Task: estimate the HSE06 hybrid DFT result for GaSbO4 in Cmmm.
Answer: theoretical least direct gap 3.05 eV and theoretical band gap with spin-orbit coupling 3.06 eV

Q: What does DFT (PBEsol) give for LaNi3Cu2 in P6/mmm?
A: The magnetic moment is 0.00 μB per atom.

Q: What does r²SCAN+D4 give for HfSeS in #156?
A: The bulk modulus is 32 GPa.

Task: estimate the r2SCAN meta-GGA result for YbAG (YbAG).
Answer: volume 10.6 Å³ per atom
Experimentally, it has a volume of 10.58 Å³/atom (293 K, diffraction).

Q: What does HSE06 hybrid DFT give for pyrochlore thulium stannate?
A: The formation energy is -2.67 eV per atom.

Task: estimate the r2SCAN meta-GGA result for GdYPt in #62.
Answer: volume 25.4 Å³ per atom

Task: estimate the r²SCAN with the RPA's correction result for MgPd2Au in #139.
Answer: mean energy of a set of vacancies with the RPA's correction 1.48 eV

Task: estimate the r2SCAN meta-GGA result for IrAg3 in #65.
Answer: volume 16.4 Å³ per atom

Q: What does PET-MAD, by classical dynamics give for La2MgSi2 in #127 (temperature: 1200)?
A: The mean linear thermal expansion from 300 K to 1200 K in dynamics under a universal potential is 11.5 10⁻⁶/K.

Q: What does r2SCAN meta-GGA give for Th5Al6 in #65 (remark: the magnetic order is undecided)?
A: The magnetic moment is 0.00 μB per atom.

Task: estimate the r²SCAN+rVV10 result for PbSi23Se48 (11-1) in #5.
Answer: surface energy 0.12 J/m²

Q: What does r²SCAN+rVV10 give for Ti6ON2 in #162?
A: The bulk modulus is 196 GPa.